We ran revPBE on cubic niobium mononitride (at 9 GPa) and found that its density of states at the Fermi level is 0.466 states/eV per atom and its mean Fermi velocity is 8.390 10⁵ m/s.

When HfTiO4 (space group C2/m) (-0.8% biaxial strain in the (001) plane) is calculated with PBEsol, the electron effective mass is 0.79 m_e.

We ran PBE0@PBE on tetragonal perovskite strontium hafnium oxide and found that its calculated smallest direct gap is 6.603 eV. Experimentally, SrHfO3 (Pnma) has a band gap of 6.1 eV (film, spectroscopic ellipsometry).

When Ge₂Si (space group I4/mmm) is calculated with PBE+SOC, the calculated band gap is 0.0 eV.

We ran HSE06@PBE on NaLiClBr (space group R3m) and found that its calculated band gap is 5.6 eV.

We ran RPBE on GaP (gallium(III) phosphide) (space group R-3m) and found that its volume is 22 Å³/atom. As measured, GaP (F-43m) has a volume of 20.24 Å³/atom (diffraction).

When h-boron nitride (space group P6₃/mmc) (at 3 GPa) is calculated with r²SCAN+rVV10, the lattice constant a is 2.495 Å, the lattice constant c is 6.189 Å, the density is 2.471 g/cm³, the mean distance to the nearest neighbour is 1.440 Å, the shortest distance from B to its first shell of neighbours is 1.440 Å and the longest distance from B to its first shell of neighbours is 1.440 Å. In experiments on BN (hexagonal (h-BN), P63/mmc) at ambient pressure, a = 2.504, c = 6.666 Å. In experiments on BN (hexagonal h-BN, P63/mmc) at ambient pressure, the density is 2.286 g/cm³ (X-ray).

We ran PBE on HfTi₂NbSi₄ (space group Pmmm) and found that its density of states within about 0.2 eV of the Fermi level is 0.586 states/eV per atom.

We ran PBE on TaNbMo₂ (space group P2/m) and found that its density of states within about 0.2 eV of the Fermi level is 0.686 states/eV per atom, its mean Fermi velocity is 5.874 10⁵ m/s, its Drude plasma energy (mean over directions) is 7.513 eV and its resistivity times mean free path, ρλ (mean over directions) is 7.057 10⁻¹⁶ Ω m².

We ran SevenNet-0 (machine-learned potential) on K₂Sn₂Si₂O₇ (space group P-3m1) and found that its volume is 17 Å³/atom.

When HfZr2SnS8 (space group C2/m) (-1.5% biaxial strain in the (001) plane) is calculated with PBE, the volume is 23 Å³/atom.

We ran GFN1-xTB (tight binding) on B4SbP3 (space group P-43m) and found that its Vickers hardness (empirical estimate) is 17.31 GPa, its longitudinal speed of sound in a polycrystal is 8.578 km/s, its transverse speed of sound in a polycrystal is 5.289 km/s and its elastic Debye temperature is 737.6 K.

We ran PET-MAD-S 1.6 (machine-learned potential) on TlPbI₃ (thallium lead triiodide) (space group Pm-3m) (at 4 GPa) (remark: without LO-TO splitting) and found that its highest zone-center phonon is 147 cm-1.

When BiTaCl₈ (space group P2) is calculated with PBE+D3(BJ), the electron effective mass is 2.39 m_e.

When GeSi₄C₅ (space group R3m) is calculated with LDA, the lattice constant a is 3.097 Å, the lattice constant c is 37.94 Å, the density is 3.874 g/cm³ and the mean distance to the nearest neighbour is 1.883 Å.

When 2H graphite (carbon) (-0.5% biaxial strain in the (0001) plane) is calculated with optB88-vdW (remark: without LO-TO splitting), the highest zone-center phonon is 1606 cm-1. As measured, unstrained C (hexagonal graphite, P63/mmc) has a highest zone-centre phonon of 1588 cm⁻¹ (infrared spectroscopy).

When Sr₃NAs (space group Pnma) is calculated with PBEsol, the electron effective mass is 0.13 m_e.

When L12 Ni₃Pt (space group Pm-3m) is calculated with PBE, the bulk modulus is 204 GPa.

When Pt₂Ga₃ (space group P-3m1) is calculated with MACE-MPA-0 (machine-learned potential), the volume is 17 Å³/atom. Experiment gives Pt2Ga3 (P-3m1) a volume of 15.95 Å³/atom (diffraction).

We ran PBE+D3(BJ) on MoW₃S₈ (space group Imm2) (-1% biaxial strain in the (010) plane) and found that its volume is 17 Å³/atom.

We ran PBEsol on BaSrSb₄O₁₂ (space group P2/m) and found that its electron effective mass is 0.41 m_e.

We ran r2SCAN on NbTi₂Si₂Ge (space group P2/m) (+4.5% biaxial strain in the (001) plane) and found that its density of states within about 0.2 eV of the Fermi level is 0.473 states/eV per atom, its energy relative to the unstrained cell is 40.94 meV/atom and its mean in-plane stress, positive in tension is 9.403 GPa.

We ran PBE on ZnGeN₂ (zinc germanium dinitride) (space group R3m) and found that its bulk modulus is 145 GPa.

When FeCoF₄ (space group Cmmm) (-1.6% uniaxial strain along [010]) is calculated with PBE, the magnetic moment is 0.2 μB/atom.

We ran r2SCAN on Zr2Fe (space group I4/mcm) (+0.5% uniaxial strain along [100]) and found that its calculated band gap is 0.0 eV. In the lab, unstrained Zr2Fe (I4/mcm) shows a band gap of 0 eV (a metal, no gap).

When vacancy-ordered double perovskite potassium hexachlorotitanate(IV) (+1.6% uniaxial strain along [110], other dimensions held) is calculated with PBEsol (remark: doubtful), the electron effective mass is 2.19 m_e.

When SiO₂ (silicon dioxide) (space group P6₂22) is calculated with AM05 (remark: doubtful: it includes the strain energy of another functional's geometry), the formation energy is -2.6 eV/atom. In the lab, SiO2 (phase not stated) shows a formation enthalpy of -911 kJ/mol, or -3.15 eV/atom (298 K, crystalline).

We ran Stillinger-Weber (force field) on Hg₆SSe₂Te₃ (space group P3m1) and found that its elastic constant C44 is 15.06 GPa.

When Hf₂VCN₂ (space group P3m1) is calculated with PET-OMAD-S (machine-learned potential), the bulk modulus is 249 GPa.

We ran HSE06 on CdSnO₃ (cadmium metastannate) (space group R32) and found that its calculated band gap is 2.1 eV. Measurements on CdSnO3 (Pnma) find an optical gap of 3.0 eV (at an unstated temperature).

We ran GW (G0W0 from LDA) on wurtzite zinc(II) oxide (at 20 GPa) and found that its calculated band gap is 2.6 eV. Measurements on ZnO (wurtzite, P63mc) at ambient pressure find a band gap of 3.35 eV (300 K, direct).

When RuCo₂IrSi₈ (space group R3m) is calculated with WC (remark: doubtful: it includes the strain energy of another functional's geometry), the formation energy is -0.5 eV/atom.